{"compound": "LaMnNP", "space_group": "P4/nmm", "system": "(001) biaxial strain, ε∥ = +3%, ε⊥ = 0", "method": "GGA-PBEsol", "net spin moment [Bohr magnetons per atom]": 0.33}
{"compound": "Ti2ZrMoSe8", "space_group": "P2/m", "method": "rVV10", "net spin moment [Bohr magnetons per atom]": 0.08}
{"compound": "VIn3O6", "space_group": "R3", "system": "opposite spins on successive (10-10) layers", "method": "mBEEF", "net spin moment [Bohr magnetons per atom]": 0.00}
{"compound": "Fe5Co4Pt", "space_group": "P4/mmm", "system": "+3.6% uniaxial strain along [001], other dimensions held", "method": "GGA-PBEsol", "net spin moment [Bohr magnetons per atom]": 2.10}
{"compound": "Co3Ni", "space_group": "R-3m", "method": "OFR2", "net spin moment [Bohr magnetons per atom]": 1.42}
{"compound": "Fe2Se3", "space_group": "R-3", "system": "spins alternating (10-10) planes", "method": "r2SCAN meta-GGA", "net spin moment [Bohr magnetons per atom]": 0.00}
{"compound": "CuC4N6", "space_group": "P4_2/mnm", "method": "GGA-PBEsol", "net spin moment [Bohr magnetons per atom]": 0.09}
{"compound": "CeRu2As2", "space_group": "I4/mmm", "system": "biaxial ε∥ = +2%, (001) plane", "lab value": "unstrained CeRu2As2 (I4/mmm): saturation moment per atom = 0.234 μB (powder, in a saturating field, along c, 2 K, high-field magnetisation along the easy axis)", "method": "PBEsol+SOC", "net spin moment [Bohr magnetons per atom]": 0.10}
{"compound": "Co2Ir3Al4", "space_group": "Pmmm", "system": "120° spin spiral", "method": "DFT-LDA", "net spin moment [Bohr magnetons per atom]": 0.00}
{"compound": "Ba4ZrTaRu2O12", "space_group": "R-3m", "system": "+1% biaxial strain in the (0001) plane, other dimensions held", "method": "r2SCAN meta-GGA", "net spin moment [Bohr magnetons per atom]": 0.15}
{"compound": "Mn2CoAl3", "space_group": "P4/mmm", "system": "+3% biaxial strain in the (001) plane", "method": "DFT-LDA", "net spin moment [Bohr magnetons per atom]": 0.57}
{"compound": "CrPt5P", "space_group": "P4/mmm", "system": "opposite spins on successive (110) layers", "method": "DFT-LDA", "net spin moment [Bohr magnetons per atom]": 0.00}
{"compound": "KUCuS3", "space_group": "Cmcm", "method": "BEEF-vdW", "net spin moment [Bohr magnetons per atom]": 0.33}
{"compound": "SbRuO3", "space_group": "Pm-3m", "method": "WC", "remark": "doubtful", "net spin moment [Bohr magnetons per atom]": 0.21}
{"compound": "BeMnS2", "space_group": "I-42d", "system": "at 1.5 GPa", "method": "GGA-PBEsol", "net spin moment [Bohr magnetons per atom]": 0.00}
{"compound": "Nb3WFe2", "space_group": "P4/mmm", "method": "r2SCAN meta-GGA", "net spin moment [Bohr magnetons per atom]": 0.39}